Simulation summary

HSE06 run on RuSi2 in Cmce, no. 64 finished: calculated bandgap energy = 1.12 eV
HSE06 run on BaMn3Fe3O11 in Cmcm, no. 63 finished: calculated bandgap energy = 2.02 eV
HSE06 run on La2TeF4 in R-3m, no. 166 finished: calculated bandgap energy = 3.22 eV
r2SCAN run on LaPd3P2 in C2/m, no. 12 finished: calculated bandgap energy = 0.00 eV
HSE06 run on Sn2(PO4)Cl in Ama2, no. 40 finished: calculated bandgap energy = 3.51 eV
HSE06 run on ilmenite AgSbO3 in R-3 finished: calculated bandgap energy = 1.82 eV [expt.: band gap 2.5 eV (ilmenite, ceramic, 300 K, spectroscopic ellipsometry)]
HSE06 run on MgTiW(PO4)3 in Cc, no. 9 finished: calculated bandgap energy = 1.74 eV
r2SCAN run on Sr5In4Ga in P4/mmm, no. 123 finished: calculated bandgap energy = 0.00 eV
HSE06 run on Bi4Cu3V2O14 in P-1, no. 2 finished: calculated bandgap energy = 3.53 eV
HSE06 run on Mn2CrSe4 in P1, no. 1 finished: calculated bandgap energy = 0.24 eV
HSE06 run on Ba2InO3Br in P4/nmm finished: calculated bandgap energy = 3.27 eV
HSE06 run on Rb3Ca(AsO4)2 in C2/m, no. 12 finished: calculated bandgap energy = 2.46 eV
HSE06 run on C9H10AgNO2 in P21, no. 4 finished: calculated bandgap energy = 4.80 eV
HSE06 run on SrAgTeI in R-3m, no. 166 finished: calculated bandgap energy = 2.61 eV
r2SCAN run on Co2Ni2Ga in R-3m, no. 166 finished: calculated bandgap energy = 0.00 eV
HSE06 run on Ca5MgSe6 in C2/m, no. 12 finished: calculated bandgap energy = 3.08 eV
r2SCAN run on Ba2EuPuO6 in P21/c, no. 14 finished: calculated bandgap energy = 0.41 eV
HSE06 run on Li2CaMoCl8 in P-1 finished: calculated bandgap energy = 1.74 eV
HSE06 run on CsIn2CrF6 in Pnnm, no. 58 finished: calculated bandgap energy = 3.74 eV
r2SCAN run on KNaCuP2O7 in P21/c, no. 14 finished: calculated bandgap energy = 1.97 eV
HSE06 run on Ba4As2S in Fd-3m, no. 227 finished: calculated bandgap energy = 1.50 eV
HSE06 run on C12H36I4O6S6Zn in R-3, no. 148 finished: calculated bandgap energy = 2.49 eV
HSE06 run on KPa(AsO4)2 in P-3m1 finished: calculated bandgap energy = 4.49 eV
HSE06 run on CoAsP in P21, no. 4 finished: calculated bandgap energy = 0.49 eV
r2SCAN+rVV10 run on SrLa2Bi2 in P4/mbm, no. 127 finished: calculated bandgap energy = 0.00 eV
r2SCAN+rVV10 run on C10H10N4O in Cc, no. 9 finished: calculated bandgap energy = 2.07 eV
HSE06 run on Cs3AsO4 in Pnma, no. 62 finished: calculated bandgap energy = 5.15 eV
r2SCAN run on Hf5Ga in Cmmm finished: calculated bandgap energy = 0.00 eV
HSE06 run on BaAu2Te2 in Pnma, no. 62 finished: calculated bandgap energy = 0.84 eV
HSE06 run on AgIn3P2Te2 in P-4m2, no. 115 finished: calculated bandgap energy = 0.73 eV
HSE06 run on Sr2EuCu2RuO8 in P4/mmm finished: calculated bandgap energy = 1.24 eV
HSE06 run on RbMgZrSe3 in P21/m finished: calculated bandgap energy = 0.00 eV